crystal & space group & case & method & remark & result & measured \\
\hline
Ni3Sb2 & Ibam & -1% biaxial strain in the (001) plane & DFT-r2SCAN & - & longest distance from Ni to its first shell of neighbours 3.194 Å; strain normal to the (001) plane 0.831 % & - \\
Au2GaPb2 & No. 36 & uniaxial strain ε = -2.25% along [100] & DFT-PBEsol & - & volume 24.9 Å³ per atom & - \\
Sc3As2Se & C2/m & C2/m order & DFT (LDA) & doubtful: it includes the strain energy of another functional's geometry & formation energy -1.64 eV per atom & - \\
Cr3Si-type Nb3Pt & - & - & DFT-HSE06 & - & formation energy -0.50 eV per atom & - \\
Ta3MoC4 & No. 221 & - & DFT (LDA) & - & density of states within about 0.2 eV of the Fermi level 0.413 states/eV per atom & - \\
HfSnPtSe6 & No. 156 & at the lattice parameters of HfSnPtS6 & r2SCAN+D3(BJ) & - & calculated band gap 0.00 eV & - \\
IrGe & No. 186 & - & DFT-PBEsol & - & density of states within about 0.2 eV of the Fermi level 0.555 states/eV per atom; mean Fermi velocity 5.608 10⁵ m/s; energy relative to the Pnma structure 644.1 meV/atom & - \\
C18H10Cl2As2O4 & No. 14 & - & r2SCAN+rVV10 & doubtful: it includes the strain energy of another functional's geometry & formation energy -0.14 eV per atom & - \\
TiMo4 & No. 12 & ε_biax = +1% in the (010) plane & SevenNet-l3i5 (machine-learned potential) & - & volume 16.0 Å³ per atom & - \\
Ti4AuC2As & No. 187 & uniaxial strain ε = +4.5% along [11-20] & PET-OMat-S (machine-learned potential) & - & volume 13.9 Å³ per atom & - \\
YSn2 & No. 63 & ε_biax = +2.4% in the (001) plane & AM05 & - & density of states within about 0.2 eV of the Fermi level 0.489 states/eV per atom & - \\
SrRhH6 & R-3m & - & DFT-HSE06 & - & calculated band gap 0.00 eV & - \\
chalcopyrite AgAlSe2 & No. 122 & ε_biax = -0.5% in the (001) plane & DFT-HSE06 & - & calculated smallest direct gap 2.333 eV; energy relative to the unstrained cell 0.226 meV/atom; mean in-plane stress, positive in tension -0.278 GPa & unstrained AgAlSe2 (I-42d): band gap 2.7 eV (powder, diffuse reflectance) \\
Sr2TiO3F2 & No. 129 & - & DFT-HSE06 & - & mean electron effective mass 0.85 electron masses & - \\
C10H8I2N2Pt & C2/c & - & r2SCAN+D3(BJ)-ATM & - & hole mass (harmonic mean over directions) 3.172 m_e & - \\
Sr3Ge2O7 & No. 139 & uniaxial strain ε = +3% along [110] & DFT-r2SCAN & - & volume 12.4 Å³ per atom & - \\
RuCoNiSi6 & No. 44 & pressurized to 6 GPa & DFT-r2SCAN & - & longest distance from Si to its first shell of neighbours 2.884 Å; change in volume -2.896 % & - \\
VCr7 & No. 139 & - & HISS & - & volume 11.2 Å³ per atom & - \\
delta-AuSn & P63/mmc & - & DFT-r2SCAN & - & lattice constant a 4.361 Å; lattice constant c 5.587 Å; density 11.40 g/cm³; mean distance to the nearest neighbour 2.836 Å; shortest distance from Au to its first shell of neighbours 2.793 Å; longest distance from Au to its first shell of neighbours 2.879 Å & a = 4.323, c = 5.523 Å (NiAs (B8) type, powder, X-ray diffraction), density 11.6 g/cm³ (NiAs type) \\
In2Ga4PSb5 & Cm & - & DFT-r2SCAN & - & mean distance from the Ga site to its 4 nearest neighbours 2.646 Å & - \\
CdMnSe2 & No. 8 & - & PBE0 & - & calculated band gap 2.83 eV & - \\
Fe3Ge5Se2Te6 & No. 8 & - & DFT-PBEsol & - & density 6.775 g/cm³; mean distance to the nearest neighbour 2.647 Å; lattice constant a 6.900 Å; lattice constant b 3.982 Å; lattice constant c 25.95 Å; β of the conventional cell 90.09 ° & - \\
B19 VPt & - & uniaxial strain ε = +1.2% along [100] & DFT-r2SCAN & - & longest distance from Pt to its first shell of neighbours 2.804 Å; mean transverse strain -0.316 % & - \\
Eu3SnZnTe5 & No. 160 & - & MACE-MPA-0 (machine-learned potential) & - & volume 32.7 Å³ per atom & - \\